Computed values

DSH run on Sb2SeS3 (space group Cm) finished: theoretical electronic band gap = 1.67 eV
HISS run on MgZrAl, (10-10)-oriented film, about 14 Å thick (on the ordered crystal's own axes), with Ga for the outermost Al finished: theoretical electronic band gap = 0.00 eV
HSE12s run on trigonal ordered Cd0.5Hg0.5S(11-20) (space group P3m1), 10.4 Å film finished: theoretical electronic band gap = 2.14 eV
HSE06 run on hexagonal Ta2MoN3(11-20) (space group P-6m2), 8.7 Å film finished: theoretical electronic band gap = 0.00 eV
HSE06 run on tetragonal NaZnAsO4(100) (space group I-4), 12.8 Å film finished: theoretical electronic band gap = 4.40 eV
HSE06 run on cubic CaTl3(311) (space group Pm-3m), 4.3 Å film finished: theoretical electronic band gap = 0.00 eV [experiment: bulk CaTl3 (Pm-3m): band gap 0 eV (a metal, no gap)]
HSE06+D3 run on SnSSe (space group C2/m), sheet, 2 layers finished: theoretical electronic band gap = 1.66 eV [experiment: SnSSe (alloy, P-3m1): band gap 1.59 eV (nanostructure, diffuse reflectance)]
PBEsol run on Sc2Zr2O7 (space group C2/m), (110) surface, 15.8 Å film (remark: doubtful: the cells may differ in a second way, such as a distortion that only some of them made, so their differences needn't come from the stated change) finished: theoretical electronic band gap = 3.87 eV